HSE06 predicts that a sheet of Sn3Se5S (+2% biaxial strain in its plane) (remark: doubtful: the k-points may have missed a band edge, or a crossing of bands) has a calculated bandgap energy of 1.73 eV.
r²SCAN predicts that hexagonal rhenium diboride (external pressure of 4 GPa) has a lattice parameter along the a axis of 2.895 Å, a c lattice constant of 7.452 Å, a density of 12.76 g/cc, an average nearest-neighbor distance of 1.951 Å, a minimum distance from Re to its nearest neighbors of 2.220 Å and a distance from rhenium to the furthest atom in its first coordination sphere of 2.250 Å. In experiments on ReB2 (hexagonal, P63/mmc) at ambient pressure, a = 2.9, c = 7.478 Å (powder) and the density is 12.68 g/cm³ (theoretical density).
MACE-MPA-0 (machine-learned potential) gives NiPtV (Pmmm, no. 47) (+3% (001) biaxial strain, out-of-plane dimension fixed) an elastic strain energy of 37.29 meV/atom and a mean in-plane stress σ_∥ (positive = tensile) of 13.74 GPa.
PBE predicts that TiBa3O5 (I4/mcm, no. 140) (external pressure of 16 GPa) has a V/N of 15.6 Å3/atom.
r2SCAN+rVV10 predicts that titanium(IV) sulfide (TiS2) (P-3m1, no. 164) ((0001) in-plane biaxial strain of +3%) has a V/N of 20.2 Å3/atom. As measured, unstrained TiS2 (P-3m1) has a volume of 19.14 Å³/atom (diffraction).
revPBE gives AuInSb2 (P-4m2, no. 115) (remark: doubtful: it includes the strain energy of another functional's geometry) a ΔE_f of 0.00 eV/atom.
PBE predicts that TiK2As2 (Ibam, no. 72) has a bulk modulus B_0 of 22 GPa.
PBE+D3(BJ) predicts that paraelectric lead bismuth niobate (external pressure of 4 GPa) has a V/N of 13.1 Å3/atom. Experimentally, PbBi2Nb2O9 (I4/mmm) at ambient pressure has a volume of 13.78 Å³/atom (diffraction).